When a (0 0 1)-oriented Br4I2Rb2Ti surface [C2/m] (12.4-Å-thick slab) is calculated with HSE06, the EA is 4.14 eV.
When the neutral point defect V_Ag (next to 6 Ag and 8 Sc) in Ag5CuSc6 [Immm] (vs. pure elements, 24 atoms/cell) is calculated with GAM (remark: doubtful: it includes the strain energy of another functional's geometry), the E_form is 1.61 eV.
When a (11-20)-oriented Pd5Pt surface [P-6m2] (5.4-Å-thick slab) is calculated with PBEsol, the γ_surf is 2.04 J/m^2.
When a (1 0 0)-oriented LaSc2Y2 surface [P4/mbm] (9.1-Å-thick slab) is calculated with r2SCAN, the γ_surf is 0.97 J/m^2.
We ran HSE06 on a (10-11)-oriented KO3Ru surface [R-3m] (4.5-Å-thick slab) and found that its electronic density of states near the Fermi level (within about 0.2 eV) is 0.559 states/eV per atom.
We ran r2SCAN+rVV10 on a two-dimensional (2D) nanosheet of ordered HfS1.2Se0.8 [C2/m] (2L) and found that its hole eff. mass (directional harmonic avg.) is 0.233 m0.
When a (11-20)-oriented As4Ga4SZn surface [R3m] (7.9-Å-thick slab) is calculated with PBEsol, the E_vac − E_VBM is 5.10 eV.
When the point defect Mg_As in famatinite-type AsCu3Se4 (1-in-4 replacement) is calculated with optB88-vdW (remark: doubtful: it includes the strain energy of another functional's geometry), the substitution energy is -2.19 eV.
We ran optB88-vdW on Cd substituting for Ca in CaHfN2 [R-3m] (1 in 16) (remark: doubtful: it includes the strain energy of another functional's geometry) and found that its substitution energy is 3.45 eV.
We ran PBEsol on FeMn3Ni4 [I4/mmm] and found that its ΔEf is 0.06 eV atom⁻¹.
When the neutral point defect Al_In in ordered Zr3In0.5Al0.5 [Pm-3] (supercell size: 32 atoms) is calculated with PBEsol, the electronic density of states near the Fermi level (within about 0.4 eV) is 1.118 states/eV per atom.
We ran r2SCAN on a neutral Cu interstitial in Pb5SSe2Te2 [C2/m] (30-atom cell) and found that its maximum displacement of a host atom from its unrelaxed position is 0.245 Å.
When a slab model of the (110) surface of AlLa2Si (ca. 10 Å thick, in the ordered crystal's own setting, outermost La sites occupied by Y) is calculated with PBEsol, the work function φ is 3.13 eV.
We ran HSE12 on the (1 1 0) facet of zinc(II) bromide (ZnBr2) [I-42d] (6.1-Å-thick slab) and found that its E_vac − E_VBM is 8.12 eV.
We ran r2SCAN on Hf substituting for Zr (site 5 of 7) in Zr7TaC4N4 [Pm] (14.3% Hf) and found that its electronic density of states near the Fermi level (within about 0.4 eV) is 0.288 states/eV per atom.
When Al2OY4 [I4/mmm] is calculated with r2SCAN, the mean atomic volume is 24.1 A^3/atom.
We ran r2SCAN on a (1 1 0)-oriented CuTe4Y5 surface [I4/m] (20.1-Å-thick slab) and found that its work function φ is 3.40 eV.
We ran optB88-vdW on a (0001)-oriented D024 Pt3Ti surface (11.2-Å-thick slab) and found that its work function φ is 5.52 eV. Experiment gives Pt3Ti (Pm-3m) a work function of 5.02 eV (single crystal, (111) face, ultraviolet photoelectron spectroscopy).
When Sr3LiPd3 [Cmcm] is calculated with optB88-vdW, the electronic density of states near the Fermi level (within about 0.4 eV) is 0.430 states/eV per atom.
We ran PBEsol+DMFT on the neutral point defect V_Cr in C2CrN2Ti3 [P4mm] (supercell size: 32 atoms) and found that its largest persistent d-electron local moment in the paramagnet is 2.360 μ_B and its largest unscreened (instantaneous) d-shell local moment is 2.749 μ_B.
When As2BGa2Sb [Imm2] is calculated with r2SCAN, the mean atomic volume is 21.1 A^3/atom.
When a neutral H interstitial in IrZnGa4 [I4/mcm] (24-atom cell, from the pure elements) is calculated with LDA (remark: doubtful: it includes the strain energy of another functional's geometry), the E_form is 0.05 eV.
When a (0 0 1)-oriented PdTa2 surface [P4/nmm] (9.3-Å-thick slab) is calculated with r2SCAN, the theoretical bandgap is 0.00 eV.
We ran PBEsol on the neutral point defect Pt_Rh in InPtRh2 [P4/mmm] (vs. pure elements, 32 atoms/cell) and found that its E_form is -0.26 eV.
We ran PBEsol on a neutral Mo vacancy in MoNi7 [Fm-3m] (32-atom cell) and found that its electronic density of states near the Fermi level (within about 0.4 eV) is 1.415 states/eV per atom, its spin polarization around the Fermi energy is -30.07 %, its total spin magnetic moment of the cell is 9.474 μ_B and its maximum atom-resolved spin moment is 0.765 μ_B.
When ordered YIn0.2Al0.8 [P4/mmm] is calculated with PET-OMAD-S (machine-learned potential), the mean atomic volume is 23.2 A^3/atom.
We ran PBEsol on the point defect Hf_Sm in CRh3Sm [R-3m] (1-in-7 replacement) and found that its lattice parameter a is 5.854 Å, its c-axis lattice parameter is 7.164 Å, its average distance from the dopant site to its 12 nearest neighbors is 2.829 Å and its change in average atomic volume is -0.800 %.
We ran r2SCAN+rVV10 on BaPb2S3 [P-3m1] and found that its ΔEf is -1.31 eV atom⁻¹.
We ran HSE12s on the point defect P_O (site 2 of 4) in CaO6Ru2Sr [Amm2] (1-in-18 replacement) and found that its electronic density of states near the Fermi level (within about 0.4 eV) is 0.221 states/eV per atom.
We ran r2SCAN on the point defect Nb_Al (site 2 of 2) in calcium monoaluminate (CaAl2O4) [P21/m] (1-in-8 replacement) (remark: doubtful: differences from other cells or methods may come from unequal k-meshes, smearings or other settings) and found that its maximum atom-resolved spin moment is 0.968 μ_B.
When a (1 1 0)-oriented Cr2GaSe8V2 surface [Imm2] (5.0-Å-thick slab) is calculated with HSEsol (remark: doubtful: this k-mesh is coarse for a metal), the E_vac − E_VBM is 6.03 eV.
When the (010) surface of AgCu5 [Cmmm] (5.5 Å film) is calculated with HSE06, the electronic density of states near the Fermi level (within about 0.2 eV) is 0.266 states/eV per atom.